As measured, undoped AlCuTe2 (I-42d) has a band gap of 2.18 eV (single crystal, 80 K, absorption edge from transmission and reflection).
Task: estimate the hybrid DFT (HSE06) result for germanium on the tellurium site in chalcopyrite AlCuTe2 (x_Ge = 12.5%) (remark: doubtful: this method may have relaxed the cell to another structure than the given one).
Answer: calculated max. energy gap near E_F 0.622 eV and calculated energy gap between occupied and unoccupied states 0.622 eV

Task: estimate the r2SCAN+D3(BJ)-ATM result for the AuH2Li (11-20) surface (R-3m, No. 166) (4.7 Å thick).
Answer: γ_surf 0.54 J/m^2

Task: estimate the DFT (LDA) result for the Co2Ga3Ti3 (10-10) surface (P-62m, No. 189) (5.7 Å thick) (remark: doubtful: it includes the strain energy of another functional's geometry).
Answer: γ_surf 2.62 J/m^2

Q: What does DFT (r2SCAN) give for a neutral vacant silver site in AgPtSc (P4/nmm, No. 129) (vs. pure elements, 24 atoms/cell)?
A: The formation energy E_f is 1.15 eV.

Task: estimate the DFT (r2SCAN) result for tantalum on the molybdenum site in MgMo2Si2 (P4/mbm, No. 127) (1 of 12 replaced).
Answer: energy of substitution 0.05 eV

Task: estimate the M06-SX result for S substituting for Se (next to 1 Bi and 5 Sb) in Bi2Sb4Se3Te6 (P1) (1 in 6).
Answer: calculated max. energy gap near E_F 0.702 eV and calculated energy gap between occupied and unoccupied states 0.702 eV

Q: What does DFT-PBEsol give for gold on the rhodium site (site 1 of 2) in NbRh (Pmma, No. 51) (1 of 12 replaced)?
A: The density of states within about 0.4 eV of the Fermi energy is 0.845 states/eV per atom.

Q: What does SCAN give for Ag4SiGeS6 (Cm)?
A: The 50th-percentile optical transition energy is 5.494 eV.

Q: What does GAM give for a sheet of AsP?
A: The CBM depth below vacuum is 3.75 eV.

Task: estimate the DFT-PBEsol result for a neutral vacant tin site in CaSbSn2 (P4/mmm, No. 123) (32-atom supercell).
Answer: density of states within about 0.4 eV of the Fermi energy 0.493 states/eV per atom

Task: estimate the DFT (r2SCAN) result for neutral interstitial fluorine in F6Rb2Tc (P-3m1, No. 164) (vs. pure elements, 27 atoms/cell).
Answer: formation energy E_f -2.16 eV

Q: What does DFT-PBEsol give for the Ag3CoCu2 (100) surface (C2/m, No. 12) (16.4 Å thick)?
A: The γ_surf is 1.39 J/m^2.

Task: estimate the r2SCAN+SOC result for the MoTaW5 (100) surface (Fmm2, No. 42) (7.9 Å thick) (remark: doubtful: it includes the strain energy of another functional's geometry).
Answer: γ_surf 4.02 J/m^2

Q: What does DFT (r2SCAN) give for Co5Ir2PtRu2 (C2/m, No. 12)?
A: The density of states within about 0.4 eV of the Fermi energy is 1.081 states/eV per atom, the spin polarization near the Fermi level is -27.87 % and the maximum local spin moment is 2.032 Bohr magnetons.

Task: estimate the hybrid DFT (HSE06) result for the ordered InP0.4As0.6 (100) surface (I-4m2, No. 119) (6.4 Å thick).
Answer: valence band maximum below the vacuum level 5.36 eV

Q: What does DFT (r2SCAN) give for the Ga2Ir2La (100) surface (P4/nmm, No. 129) (4.3 Å thick)?
A: The work function φ is 3.69 eV.